When ZnHgS2 (P3m1) (on the lattice of CdHgS2) is calculated with HSE06@PBE, the theoretical band gap is 1.01 eV.
When In2GaSeS3 (P3m1) (at 3 GPa) is calculated with PBE+D3, the theoretical band gap is 0.00 eV.
In the lab, CuP2 (P21/c) shows a band gap of 1.55 eV (optical absorption edge at room temperature). When copper diphosphide (P2₁/c) is calculated with HSE06+D3(BJ), the theoretical band gap is 1.45 eV.
We ran DFT-LDA on PtRh (R3̄m) ([11̄00]–[112̄0] shear strain: +1.2%) and found that its theoretical band gap is 0.00 eV.
As measured, InF3 (R-3c) has a band gap of 8.2 eV. We ran HSE on InF3 (R-3c) (started as R-3c) and found that its theoretical band gap is 6.38 eV.
When CaCdF₄ (P4/mmm) (-1.6% equibiaxial strain in (100)) is calculated with DFT-LDA, the theoretical band gap is 4.10 eV.
We ran HSE on BaHg2PAs (P4mm) (on the lattice of BaSn2PAs) and found that its theoretical band gap is 0.00 eV.
When Cu₂NNi₂ (P4/mmm) is calculated with HSE, the theoretical band gap is 0.00 eV.
When a 2D slab of HfSSe is calculated with HSE06@PBE, the theoretical band gap is 1.53 eV.
We ran GGA-PBE on HfZrO4 (P-4m2) (at 2 GPa) and found that its theoretical band gap is 4.27 eV.
We ran HSE06@PBE on MgAl2SnO6 (R32) and found that its theoretical band gap is 3.05 eV.
When FLi₂N (P6̄m2) is calculated with GGA-PBE, the theoretical band gap is 0.00 eV.
We ran DFT-LDA on AlGaO₆Sc₂ (Cm) and found that its theoretical band gap is 2.72 eV.
We ran DFT-LDA on In4GaAlN6 (P3m1) and found that its theoretical band gap is 0.29 eV.
Experiment gives LaLuO3 (Pnma) an optical gap of 5.6 eV (at an unstated temperature, on a single crystal). We ran SCAN on perovskite lanthanum lutetium oxide (uniaxial strain ε = +3% along [001]) and found that its theoretical band gap is 4.65 eV.
We ran PBE+D3(BJ) on ordered AlSe₀.₅S₀.₅ (P6̄m2) (-1.6% equibiaxial strain in (0001)) and found that its theoretical band gap is 1.36 eV.
We ran GFN1-xTB (tight binding) on ordered Hf₀.₂₅Ti₀.₇₅O₂ (Cmmm) (uniaxial strain ε = -0.75% along [010]) and found that its theoretical band gap is 1.46 eV.
When GeO₈SiZr₂ (Pmm2) (1 GPa) is calculated with r²SCAN, the theoretical band gap is 2.20 eV.
We ran GGA-PBEsol on C₂CdMgS₆ (R3̄) (+1% equibiaxial strain in (0001)) and found that its theoretical band gap is 0.88 eV.
When pyrite-type CdS₂ (Pa3̄) (uniaxial strain ε = +1% along [111]) is calculated with optB88-vdW, the theoretical band gap is 1.10 eV.
In the lab, Ga0.75Al0.25As (alloy, F-43m) shows a band gap of 1.81 eV (film, 300 K, direct, reflectivity). When ordered Ga₀.₇₅Al₀.₂₅As (P3m1) (uniaxial strain ε = +1.5% along [0001]) is calculated with HSEsol, the theoretical band gap is 1.29 eV.
We ran HSE06@PBE on GeO₆Si₂ (C2) ([010]–[100] shear strain: +3%) and found that its theoretical band gap is 6.68 eV.
When Te₅Tl₂ (I4/m) is calculated with GGA-PBE, the theoretical band gap is 0.30 eV.
Experiment gives SnO2 (phase not stated) a band gap of 3.6 eV (bulk, approximate). We ran HSE06@PBE on tin(IV) oxide (C2) and found that its theoretical band gap is 4.02 eV.